First-principles data

At the DFT-LDA level, AlSH (space group No. 187) shows a calculated energy gap of 0.0 eV.
According to HSE06 hybrid DFT, Cs2BiOF5 (space group No. 107) (same cell size and shape as Cs2SbOF5) has a calculated energy gap of 3.6 eV.
According to DFT-LDA, ScGaSb2S6 (space group No. 6) has a calculated energy gap of 0.7 eV.
At the DD-r2SCANH level, LuInGa2N4 (space group I-4) shows a calculated energy gap of 2.9 eV.
According to DFT (PBEsol), ordered K0.5Li0.5CuBr2 (space group No. 23) (+1% [010] uniaxial strain) has a calculated energy gap of 2.0 eV.
At the DFT (PBEsol) level, Fe3NiCo2 (space group No. 65) shows a calculated energy gap of 0.0 eV.
At the M06-SX level, monoclinic Ba2BiSbO6 (+2% [100] uniaxial strain) shows a calculated energy gap of 3.1 eV.
At the r2SCAN meta-GGA level, MgCd2S3 (space group No. 71) shows a calculated energy gap of 1.2 eV.
At the optB88-vdW level, ordered Mg2In0.5Ga0.5SbN4 (space group No. 6) shows a calculated energy gap of 1.3 eV.
At the HSE12s+SOC level, Ti3Ru (space group P4/mmm) shows a calculated energy gap of 0.0 eV.
At the GW (G₀W₀@PBE) level, corundum-type Ga2O3 shows a calculated energy gap of 4.5 eV. Experiment gives Ga2O3 (R-3c) a band gap of 5.1 eV (α, corundum).
At the HSE06+D3(BJ) level, AgAsCO (space group No. 11) shows a calculated energy gap of 2.1 eV.
At the HISS+SOC level, K2NaInI4 (space group No. 10) shows a calculated energy gap of 3.6 eV.
According to HSE06 hybrid DFT, CsNa2RhCl6 (space group No. 148) (6 GPa) has a calculated energy gap of 3.7 eV.
At the HSE06 hybrid DFT level, CuNiO2 (space group Pmmm) (remark: doubtful: it relaxed to a cell whose proportions differ from the given one's by over 8%) shows a calculated energy gap of 0.3 eV. In experiments on CuNiO2 (phase not stated), the band gap is 2.4 eV (sol-gel film on p-Si).
According to HSE06 hybrid DFT, ordered Al0.5Ga0.5P0.75As0.25 (space group No. 156) has a calculated energy gap of 2.2 eV.
According to HSE06 hybrid DFT, ScSnSbTe4 (space group No. 160) (-1% [0001] uniaxial strain) has a calculated energy gap of 0.6 eV.
According to rVV10, HfSnSe2Te2 (space group No. 12) (under biaxial strain of +1% in the (100) plane) has a calculated energy gap of 0.0 eV.
At the DFT-LDA level, Zr2N (space group No. 164) shows a calculated energy gap of 0.0 eV.
According to r2SCAN+rVV10, TiPS (space group No. 71) has a calculated energy gap of 0.0 eV.
At the optB88-vdW level, Ca2Cu3 (space group Immm) shows a calculated energy gap of 0.0 eV.
According to HSEsol, ordered Ge0.5Si0.5O2 (space group No. 65) (under biaxial strain of -3% in the (001) plane) has a calculated energy gap of 5.7 eV.
According to DFT-LDA, K2SnPbF6 (space group Pm) has a calculated energy gap of 3.5 eV.
At the TPSSh level, LiH (space group R3m) (-1.5% biaxial strain in the (0001) plane) shows a calculated energy gap of 4.3 eV.
At the SOGGA level, Ca2Mn3As2O2 (space group No. 119) shows a calculated energy gap of 0.0 eV.
At the DFT (PBEsol) level, ordered Hg0.8Mg0.2Se0.8Te0.2 (space group No. 44) shows a calculated energy gap of 0.0 eV.
According to DFT-LDA, TaAu2Ga (space group Cmmm) has a calculated energy gap of 0.0 eV.
According to HSE06 hybrid DFT, Li2LaPd2 (space group Fmmm) has a calculated energy gap of 0.0 eV.
According to HSE06 hybrid DFT, ordered SnS0.8Se0.2 (space group No. 166) (same cell size and shape as Pb5S4Se) has a calculated energy gap of 0.0 eV. Measurements on SnS0.8Se0.2 (alloy, orthorhombic, Pnma) find a smallest direct gap of 1.2 eV (film, UV-Vis transmission).
According to HSE06 hybrid DFT, CsAlSeS (space group No. 40) (+0.5% [001] uniaxial strain) has a calculated energy gap of 3.9 eV.
At the optB88-vdW level, PtPbAsO6 (space group No. 149) shows a calculated energy gap of 0.0 eV.
At the HSE06 hybrid DFT level, MoSiC2 (space group No. 160) shows a calculated energy gap of 0.0 eV.